First-principles data

[EAM (force field)] Pd7Cu (Fm-3m, #225): bulk modulus = 188 GPa
[LDA] MgBePb2As4 (I-4, #82) (remark: doubtful: it includes the strain energy of another functional's geometry): formation energy per atom = 0.0 eV atom⁻¹
[SevenNet-0+D3(BJ) (machine-learned potential)] Bi3SbS3Te3 (Pm, #6): lowest zone-center optical phonon frequency (negative if imaginary) = -28.92 cm-1
[r2SCAN] RaP2O6 (P-31m, #162): low-frequency dielectric constant = 10
[SevenNet-l3i5 (machine-learned potential)] TiRuGe (P-6m2): formation energy per atom = -0.6 eV atom⁻¹
[TASK] CuAlSnTe4 (I-4, #82): harmonic mean of the directional hole effective masses = 0.371 m_e
[HSEsol] MgNbZnNi (F-43m): D(E) averaged from about 0.2 eV below to about 0.2 eV above EF = 0.495 states/eV per atom, ⟨vF⟩ = 4.262 10⁵ m/s
[PET-OMAD-S (machine-learned potential)] NbGe2 (Fddd, #70): formation energy per atom = -0.4 eV atom⁻¹ [experiment: NbGe2 (hexagonal, P6222): formation enthalpy = -87.1 kJ/mol (298 K, derived from disproportionation temperature and thermodynamic data)]
[PBEsol] ordered CoSi0.5Ge1.5 (Pn-3m, #224): D(E) averaged from about 0.4 eV below to about 0.4 eV above EF = 0.469 states/eV per atom, maximum phonon frequency at Γ (simulation cell) = 286.6 cm-1, excess enthalpy over a mechanical mixture of Fm-3m CoSi2 and Fm-3m CoGe2 = 33.50 meV atom⁻¹
[HSE06] CaPdAuGa (R3m, #160): calculated band gap = 0.0 eV
[HSE06] BaAgF6 (R-3m, #166): formation energy per atom = -1.9 eV atom⁻¹
[PBEsol] AgZnGa6 (P4/mmm, #123): D(E) averaged from about 0.2 eV below to about 0.2 eV above EF = 0.332 states/eV per atom
[PBEsol] Cd3HgS2Te2 (R3m, #160) (remark: doubtful): average lattice thermal conductivity at 300 K = 1.230 W m⁻¹ K⁻¹, c-axis κ_lat at 300 K = 0.596 W m⁻¹ K⁻¹, average lattice thermal conductivity of the isotopically pure crystal at 300 K = 1.242 W m⁻¹ K⁻¹
[GFN1-xTB (tight binding)] WTiS2Se2 (P-6m2): bulk modulus = 53 GPa
[PBEsol] NbW3 (Immm, #71), at a pressure of 4 GPa: lowest zone-center optical phonon frequency (negative if imaginary) = 155.7 cm-1
[Buckingham (force field)] α-PbO2-type TiO2, [010] axis strained uniaxially by -1.2%: energy relative to the unstrained structure = 1.061 meV atom⁻¹, stress along the uniaxial loading direction (positive for tension) = -2.862 GPa
[LAK] Cd5S2Se2Te (R3m, #160) (remark: doubtful: it includes the strain energy of another functional's geometry): formation energy per atom = -0.6 eV atom⁻¹
[PBEsol] ZrPd2P2 (P-3m1, #164): formation energy per atom = -0.9 eV atom⁻¹
[r2SCAN] Ga3P2As (P-4m2) (remark: without LO-TO splitting): highest optical phonon frequency at Γ = 380 cm-1
[PBEsol] NbIr5Al4 (P4/mmm, #123): elastic tensor component C33 = 395.4 GPa, elastic tensor component C44 = 153.3 GPa, Voigt-Reuss-Hill Poisson ratio ν_VRH = 0.270, polycrystalline longitudinal sound velocity = 5.621 km s⁻¹, vt (polycrystal) = 3.157 km s⁻¹, elastic-constant Debye temperature TD = 436.1 K
[r2SCAN+rVV10] Hf3S4Se2 (Cm): formation energy per atom = -1.8 eV atom⁻¹
[HSE12s] BiSbSeTe2 (C2/m): calculated direct gap Eg,dir = 0.497 eV
[r2SCAN] Ga2Al4InP7 (Cm): harmonic mean of the directional hole effective masses = 0.381 m_e, maximum phonon frequency at Γ (simulation cell) = 458.7 cm-1, excess enthalpy over a mechanical mixture of Imm2 Ga2Al5P7 and Imm2 Ga2In5P7 = 4.121 meV atom⁻¹
[BEEF-vdW] Ag2HgSnS2Se2 (Fmm2, #42), under biaxial strain of +1.2% in the (001) plane: mean atomic volume = 28 Å^3/atom
[CHGNet 0.3.0 (machine-learned potential)] A15 V3Pt (Pm-3n), -1.5% uniaxial strain along [110]: mean atomic volume = 14 Å^3/atom [experiment: unstrained V3Pt (Pm-3n): volume = 13.95 Å³/atom (diffraction)]
[r2SCAN+D3(BJ)] Ba2TiOS3 (Immm, #71) (remark: without LO-TO splitting): highest optical phonon frequency at Γ = 352 cm-1
[BEEF-vdW] LaScCu2 (P4/mmm, #123): mean atomic volume = 21 Å^3/atom
[r2SCAN] Ta3Nb4 (I4/mmm, #139), under biaxial strain of -0.75% in the (110) plane: lowest zone-center optical phonon frequency (negative if imaginary) = 35.34 cm-1
[PET-OMat-S (machine-learned potential)] β-cristobalite-type GeO2 (I-42d): mean atomic volume = 17 Å^3/atom [experiment: GeO2 (P42/mnm): volume = 9.20 Å³/atom (diffraction)]
[SevenNet-0 (machine-learned potential)] NbRu3 (Pmm2, #25): mean atomic volume = 15 Å^3/atom
[r2SCAN] LiCa2NSe (P4/mmm), on the lattice of LiCa2NTe: mean NN distance = 2.480 angstrom, mean Se-site bond distance (CN = 12) = 3.315 angstrom
[r2SCAN] CdSnO3 (P2_1/m, #11), [010] axis strained uniaxially by -0.75%: cell parameter a = 5.843 angstrom, unit cell dimension b = 3.228 angstrom, lattice constant c = 8.357 angstrom, density = 6.208 g/cm3, mean NN distance = 2.057 angstrom, smallest first-neighbour distance of oxygen = 2.005 angstrom [experiment: unstrained CdSnO3 (perovskite type, Pnma): density = 7.615 g/cm³ (X-ray cell volume)]